Computed values

In<sub>2</sub>GaAlO<sub>6</sub> (space group No. 187), uniaxially strained by +2.25% along [0001]
functional: PBE
volume: 12 Å³/atom

Al<sub>6</sub>P<sub>2</sub>NAs<sub>3</sub> (space group No. 157)
functional: GFN1-xTB (tight binding)
volume: 20 Å³/atom

ZnS (space group No. 186), starting from P63mc structure 1
functional: PBEsol
volume: 19 Å³/atom
measured: ZnS (16-layer polytype, P63mc): volume = 19.78 Å³/atom (diffraction)

BaSrMn<sub>2</sub>O<sub>5</sub> (space group No. 26), AFM, alternating (010) planes
functional: PBE
volume: 14 Å³/atom

KSn<sub>2</sub>Cl<sub>5</sub> (space group No. 140), external pressure of 2 GPa
functional: PBE
volume: 26 Å³/atom

InGaN2 (space group P-4m2)
functional: LDA
shear modulus (Hill average): 77.10 GPa
Young's modulus (Hill average): 201.0 GPa
elastic constant C11: 299.7 GPa
elastic constant C12: 66.84 GPa
elastic constant C13: 141.1 GPa

FeBN<sub>2</sub> (space group No. 187)
functional: r2SCAN
remark: doubtful: it includes the strain energy of another functional's geometry
formation energy: 0.2 eV/atom

SnO<sub>2</sub> (space group No. 180)
functional: PBEsol
remark: doubtful: it includes the strain energy of another functional's geometry
energy relative to the rutile structure: 476.1 meV/atom

NbSiC<sub>2</sub> (space group No. 156), (0001)-plane biaxial strain: +2%
functional: PET-MAD-S 1.6 (machine-learned potential)
volume: 13 Å³/atom

In<sub>5</sub>Al<sub>2</sub>GaS<sub>8</sub> (space group No. 5)
functional: PET-OMat-S (machine-learned potential)
lowest optical phonon at the zone centre (negative if imaginary): -25.05 cm⁻¹

In<sub>2</sub>Ga<sub>3</sub>SbAs<sub>4</sub> (space group No. 160)
functional: PBEsol
density: 5.474 g/cm³
mean distance to the nearest neighbour: 2.525 Å
lattice constant a: 4.183 Å
lattice constant c: 51.66 Å
mean distance from the Sb site to its 4 nearest neighbours: 2.702 Å

BaSrPbZrO<sub>6</sub> (space group No. 216)
functional: revPBE
remark: doubtful
hole mass (harmonic mean over directions): 1.280 m_e

Al<sub>6</sub>C<sub>3</sub>O<sub>2</sub> (space group No. 166)
functional: PBE
density of states within about 0.4 eV of the Fermi level: 0.220 states/eV per atom

Pt<sub>2</sub>Al<sub>3</sub> (space group No. 194), constrained to the Pt<sub>2</sub>Si<sub>3</sub> lattice
functional: PBE
mean distance to the nearest neighbour: 2.481 Å
mean distance from the Al site to its first shell of neighbours: 2.533 Å

ordered W<sub>0.125</sub>Mo<sub>0.875</sub>N (space group No. 10), uniaxially strained by +2% along [100]
functional: PBE
longest distance from N to its first shell of neighbours: 2.233 Å
mean transverse strain: -0.455 %

PtFe (space group No. 221)
functional: PBE
remark: not the ground state
magnetic moment: 1.7 μB/atom
measured: PtFe (L1_0, P4/mmm): saturation moment per atom = 1.7 μB (approximate value, magnetometry)